AM05 gives F6NaRh in No. 148 (-1.6% (0001) biaxial strain) an atomic volume of 14.5 Å³ per atom.

MACE-MPA-0 (machine-learned potential) predicts that RbNa2AuO2 in Pnnm has an atomic volume of 19.8 Å³ per atom. In the lab, it shows a volume of 18.90 Å³/atom (diffraction).

DFT-HSE06 predicts that CuZr2 in No. 12 (under 2.5 GPa pressure) has an atomic volume of 19.2 Å³ per atom. As measured, CuZr2 (I4/mmm) at ambient pressure has a volume of 19.33 Å³/atom (diffraction).

PET-MAD-S 1.6 (machine-learned potential) gives CdMgTe3Zn in No. 44 an atomic volume of 32.3 Å³ per atom.

PET-OMat-S (machine-learned potential) predicts that AlB2N2P in I-4m2 has an atomic volume of 9.5 Å³ per atom.

DFT-HSE06 predicts that AsTeY in No. 129 has an atomic volume of 24.9 Å³ per atom.

DFT-PBEsol gives YZn in No. 63 an atomic volume of 22.4 Å³ per atom. Measurements on YZn (Pm-3m) find a volume of 22.56 Å³/atom (diffraction).

MS-PBEl gives Pt2SrZn3 in No. 191 an atomic volume of 18.3 Å³ per atom.

rVV10 gives GeS3Se3Zr2 in No. 156 (-0.75% (10-10) biaxial strain) an atomic volume of 23.4 Å³ per atom.

DFT-PBEsol gives Sn2CGe in P63mc an atomic volume of 21.8 Å³ per atom.

r²SCAN+rVV10 predicts that ordered PtSe1.5Te0.5 in No. 156 (under 1 GPa pressure) has an atomic volume of 21.3 Å³ per atom.

DFT (LDA) predicts that BaGeSr in No. 216 has an atomic volume of 37.4 Å³ per atom.

DFT (LDA) predicts that InGa2P3 in I-4m2 has an atomic volume of 21.5 Å³ per atom.

DFT-r2SCAN gives LaCuO2 in C2/m an atomic volume of 18.1 Å³ per atom. Measurements on LaCuO2 (R-3m) find a volume of 18.10 Å³/atom (diffraction).

PET-OMat-S (machine-learned potential) predicts that Co2NiRuSi8 in No. 123 (+1% (001) biaxial strain) has an atomic volume of 13.7 Å³ per atom.

DFT (LDA) predicts that AsRhZr in No. 216 has an atomic volume of 18.0 Å³ per atom.